Simulation summary

DFT-PBE gives Hg3SSeTe [P3m1, No. 156] a bulk modulus of 40 GPa. DFT-PBE predicts that rutile SnO2 (remark: without LO-TO splitting) has a highest zone-center phonon frequency of 706 cm⁻¹. When SnO2 (P42/mnm) is measured, the highest zone-centre phonon is 779.5 cm⁻¹ (rutile, powder, 80 K, Raman spectroscopy). DFT-PBEsol predicts that the manganese cobalt oxide Mn3CoO4 [R-3m, No. 166] has a net magnetic moment of 1.99 μB per atom. PET-OMAD-S (machine-learned potential) gives the potassium bismuth hafnium oxide KBiHf2O6 [Amm2, No. 38] (+2.4% equibiaxial strain in (001), other strain components zero) an energy relative to the unstrained cell of 17.71 meV/atom and a mean in-plane stress, positive in tension of 8.021 GPa. BLYP gives intermetallic TaRhIr2 [P4/mmm, No. 123] (remark: doubtful: it includes the strain energy of another functional's geometry) a formation energy of -0.58 eV per atom. DFT-PBE predicts that a sheet of CrNbTe4 has a work function of 4.66 eV. DFT-PBEsol gives the cobalt silver germanide CoAgGe2 [Pmn21, No. 31] a formation energy of 0.05 eV per atom. DFT-PBEsol predicts that the titanium tungsten antimonide Ti3W3Sb2 [R32, No. 155] has a formation energy of -0.18 eV per atom. DFT-r2SCAN gives intermetallic IrCu2Al [R3m, No. 160] (7.5 GPa) a volume of 12.3 Å³ per atom. GFN1-xTB (tight binding) gives ordered In0.75Ga0.25N [P3m1, No. 156] (+0.5% equibiaxial strain in (0001)) a volume of 16.2 Å³ per atom. rVV10 predicts that GeIn3SbSe7 [P3m1, No. 156] (remark: without LO-TO splitting) has a highest zone-center phonon frequency of 193 cm⁻¹. PET-OMAD-S (machine-learned potential) predicts that ScInN2 [P4/nmm] has a lowest optical phonon at the zone centre (negative if imaginary) of 112.0 cm⁻¹. PBE+U predicts that KCrVO5 [Pmn21] has a largest spin moment on one atom of 2.060 μB. TASK gives ordered GaP0.25As0.75 [I-42m, No. 121] a mean electron effective mass of 0.08 electron masses. Experimentally, GaP0.25As0.75 (alloy, F-43m) has an electron mass of 0.15 m_e (5.7e+18 carriers per cm³, 300 K, n-type, reflectivity and Faraday rotation). DFT-PBE predicts that the strontium mercury chromium sulfide Sr2HgCrS4 [P4/mmm, No. 123] (+3% shear deformation between [001] and [100]) has a net magnetic moment of 0.00 μB per atom. DFT-PBE predicts that CsLaO2 [P63/mmc] (remark: doubtful: it includes the strain energy of another functional's geometry) has a formation energy of -2.76 eV per atom. DFT-PBEsol gives the indium scandium oxide InScO2 [P63/mmc, No. 194] a calculated band gap of 0.00 eV. DFT-PBEsol predicts that ordered W0.5Mo0.5N [P63/mmc, No. 194] (+0.75% [0001] uniaxial strain) has a density of states within about 0.2 eV of the Fermi level of 0.365 states/eV per atom, an energy relative to the unstrained cell of 1.131 meV/atom and a uniaxial stress, positive in tension of 5.131 GPa. PBE+D3(BJ) predicts that the tantalum tungsten molybdenum selenide TaWMo2Se8 [P3m1, No. 156] (-1% equibiaxial strain in (0001)) has a lattice constant a of 3.284 Å, a lattice constant c of 25.48 Å, a density of 8.293 g/cm³, a mean distance to the nearest neighbour of 2.540 Å, a shortest distance from Mo to its first shell of neighbours of 2.528 Å and a longest distance from Mo to its first shell of neighbours of 2.529 Å. PET-OMat-S+D3(BJ) (machine-learned potential) gives the tin cadmium telluride SnCdTe2 [R3m, No. 160] (+4.5% shear deformation between [1-100] and [11-20]) an energy relative to the unstrained cell of 2.050 meV/atom and a shear stress of 0.421 GPa. DFT-PBE gives HgZnSeTe [R3m] (-1% uniaxial strain along [0001]) an energy relative to the unstrained cell of 0.605 meV/atom and a uniaxial stress, positive in tension of -0.640 GPa. DFT-PBE gives the cobalt iron boride CoFeB [Ima2, No. 46] (+1.6% equibiaxial strain in (001)) a net magnetic moment of 1.00 μB per atom. DFT-PBEsol predicts that KInOSe [Pmm2] (-2.4% uniaxial strain along [100]) has a lattice constant a of 3.498 Å, a lattice constant b of 4.173 Å, a lattice constant c of 6.907 Å, a density of 4.100 g/cm³, a mean distance to the nearest neighbour of 2.349 Å and a shortest distance from In to its first shell of neighbours of 2.112 Å. DFT-PBE gives WMoO6 [P4mm] a lattice constant a of 5.331 Å, a lattice constant c of 4.066 Å, a density of 5.400 g/cm³, a mean distance to the nearest neighbour of 1.821 Å and a longest distance from O to its first shell of neighbours of 1.913 Å. DFT-PBE predicts that intermetallic IrCo2Ni [Pmm2, No. 25] has a formation energy of 0.01 eV per atom. DFT-PBEsol gives a freestanding sheet of zinc chloride ZnCl2 a formation energy of -1.16 eV per atom. DFT-PBEsol predicts that the lead tin oxide Pb3SnO [Pm-3m, No. 221] has a lowest optical phonon at the zone centre (negative if imaginary) of 32.10 cm⁻¹. DFT (LDA) gives the potassium iridium chromium fluoride K6IrCrF12 [R-3m, No. 166] (8 GPa) a largest spin moment on one atom of 2.670 μB. r2SCAN0 gives rutile FeF2 (+0.5% [001] uniaxial strain) a calculated band gap of 4.68 eV. r2SCAN+rVV10 predicts that PdSeS [P21/c, No. 14] (+0.5% [001] uniaxial strain) (remark: without LO-TO splitting) has a highest zone-center phonon frequency of 446 cm⁻¹. DFT-r2SCAN predicts that GaAlAsBi [I212121, No. 24] (-2% equibiaxial strain in (001)) has a longest distance from Al to its first shell of neighbours of 2.707 Å and a strain normal to the (001) plane of 1.876 %. PET-MAD-S 1.6 (machine-learned potential) predicts that ZrIr3Si3Ge [Pm, No. 6] has a bulk modulus of 158 GPa.